DFT results

Q: What does r2SCAN give for ordered Be3As1.5P0.5 (Ia-3, #206)?
A: The formation energy is -0.18 eV per atom.

Q: What does r2SCAN+rVV10 give for CuPt-ordered InAs0.5P0.5?
A: The formation energy is -0.35 eV per atom.

Q: What does r2SCAN+rVV10 give for CuCl4 (P-1)?
A: The formation energy is -0.51 eV per atom.

Task: estimate the r2SCAN result for Gd4Ni3Ru3Ga2 (C2/m).
Answer: formation energy -0.44 eV per atom

Task: estimate the r2SCAN+rVV10 result for Cd2B2O5 (P-1).
Answer: formation energy -2.09 eV per atom

Task: estimate the PBE result for PrPt2B (P6_222, #180).
Answer: formation energy -0.90 eV per atom

Q: What does r2SCAN+U give for Mn2RhO6 (C2/m)?
A: The formation energy is -1.54 eV per atom.

Q: What does r2SCAN+U+rVV10 give for Mn(OH)F2 (Imm2, #44)?
A: The formation energy is -2.11 eV per atom.

Task: estimate the r2SCAN result for NaWSbO6 (Pc).
Answer: formation energy -1.98 eV per atom

Q: What does r2SCAN+rVV10 give for NaZr2AsTe2 (R-3m, #166)?
A: The formation energy is -1.24 eV per atom.

Task: estimate the r2SCAN result for NdZr2Mn6Si6 (I4/mmm, #139).
Answer: formation energy -0.58 eV per atom

Q: What does r2SCAN give for Mn2Fe2SiP (Pm, #6)?
A: The formation energy is -0.46 eV per atom.

Experimentally, TlBr (Pm-3m) has a formation enthalpy of -41.5 kcal/mol (298 K).
Q: What does vdW-DF-cx give for TlI-type TlBr?
A: The formation energy is -0.81 eV per atom.

Task: estimate the r2SCAN result for CaSc2Ge2 (I4/mmm).
Answer: formation energy -0.67 eV per atom

Experiment gives Sm2O3 (B-type (monoclinic), C2/m) a formation enthalpy of -1815 kJ/mol (298.15 K, combustion calorimetry).
Q: What does r2SCAN give for Sm2O3 (R-3, #148)?
A: The formation energy is -3.61 eV per atom.

As measured, GdRu2 (P63/mmc) has a formation enthalpy of -65.1 kJ/mol, or -0.2249 eV/atom (powder, direct synthesis calorimetry).
Task: estimate the r2SCAN result for GdRu2 (P63/mmc).
Answer: formation energy -0.26 eV per atom